C9H8INO2S [No. 2] (pressure: 6 GPa) was studied in r2SCAN+D3(BJ), where its volume equals 9.5 Å3/atom. Experiment gives C9H8INO2S (P-1) at ambient pressure a volume of 12.69 Å³/atom (298 K, diffraction).
Within PBEsol, YFe2Al2 [No. 139] (treated as non-magnetic) is found to have a volume of 15.8 Å3/atom.
Within rev-vdW-DF2, Zr2VS4Te2 [No. 8] is found to have a volume of 24.3 Å3/atom.
Within r²SCAN, Ca2ScRuO6 [C2/m] is found to have a volume of 12.0 Å3/atom.
Within SevenNet-0 (machine-learned potential), NbW7 [No. 123] (pressure: 12 GPa) is found to have a volume of 15.8 Å3/atom.
half-Heusler MgCuSb ((001) plane strained biaxially by -1.5%) was studied in r²SCAN, where its volume equals 19.4 Å3/atom. When unstrained MgCuSb (F-43m) is measured, the volume is 19.55 Å³/atom (diffraction).
ordered Ge0.5Si2.5N4 [No. 82] was studied in vdW-DF3-opt2, where its volume equals 10.0 Å3/atom.
Within r²SCAN, W3Pb [No. 223] is found to have a volume of 17.3 Å3/atom.
Ta4N5 [I4/m] was studied in PET-OMAD-S (machine-learned potential), where its volume equals 11.0 Å3/atom.
SrCuFe2F8 [No. 65] was studied in MACE-MPA-0 (machine-learned potential), where its volume equals 14.7 Å3/atom.
Sr3Rh7Cu2 [No. 166] (pressure: 5 GPa) was studied in PET-OMat-S (machine-learned potential), where its volume equals 17.5 Å3/atom.
Within PET-OMAD-S (machine-learned potential), Zr2TiGe2 [No. 127] is found to have a volume of 17.9 Å3/atom.
Y4AuZn [No. 123] was studied in PBEsol, where its volume equals 25.4 Å3/atom.
Within r²SCAN, Ba2ZnGa [Imm2] is found to have a volume of 31.6 Å3/atom.
Within r²SCAN, Cd8Ge [No. 139] is found to have a volume of 21.5 Å3/atom.
Within SevenNet-0 (machine-learned potential), Co6Fe3Al2In [No. 71] (-0.75% axial strain in the [100] direction) is found to have a volume of 12.1 Å3/atom.
Sr4Ru2CoNiSi4 [No. 1] was studied in PBEsol, where its volume equals 22.9 Å3/atom.
ordered CaTe0.75S0.25 [No. 221] was studied in optB88-vdW, where its volume equals 30.1 Å3/atom.
Within r2SCAN+D3(BJ), C10H8N2O2S [No. 2] is found to have a volume of 10.0 Å3/atom. As measured, it has a volume of 10.55 Å³/atom (100 K, diffraction).
Within HSE06, ordered PbS0.2Te0.4Se0.4 [No. 44] is found to have a volume of 30.9 Å3/atom.
YO2 [No. 225] was studied in r²SCAN, where its volume equals 13.2 Å3/atom. When YO2 (P21/c) is measured, the volume is 17.16 Å³/atom (diffraction).
Within r²SCAN, Sc4ZrS [No. 15] (pressure: 0.5 GPa) is found to have a volume of 22.9 Å3/atom.
Within r²SCAN, In4ZrTe4 [No. 2] is found to have a volume of 32.7 Å3/atom.
cubic spinel zinc gallate (+1.6% axial strain in the [001] direction) was studied in PBEsol, where its volume equals 10.4 Å3/atom.
Within OFR2, Ge3Si [Imm2] is found to have a volume of 21.8 Å3/atom.
CsErCdSe3 [No. 63] was studied in PBEsol, where its volume equals 30.5 Å3/atom.
Within SevenNet-l3i5 (machine-learned potential), Mn3Cd11 [No. 12] is found to have a volume of 19.8 Å3/atom.
Within SevenNet-0 (machine-learned potential), CoTe [I-4m2] is found to have a volume of 22.7 Å3/atom.
RhSn2 [No. 70] was studied in PBEsol, where its volume equals 19.7 Å3/atom. Experiment gives RhSn2 (I4/mcm) a volume of 19.37 Å³/atom (diffraction).
CoNi2Cu3Al6 [No. 6] ((001) plane strained biaxially by +3%) was studied in r²SCAN (remark: doubtful), where its volume equals 12.6 Å3/atom.
wurtzite-stannite MgCu2SiSe4 (+0.5% axial strain in the [010] direction) was studied in r²SCAN, where its volume equals 22.0 Å3/atom. Experimentally, unstrained MgCu2SiSe4 (Pmn21) has a volume of 21.98 Å³/atom (293 K, diffraction).
Sc2AgCu2 [No. 139] was studied in r²SCAN, where its volume equals 16.9 Å3/atom.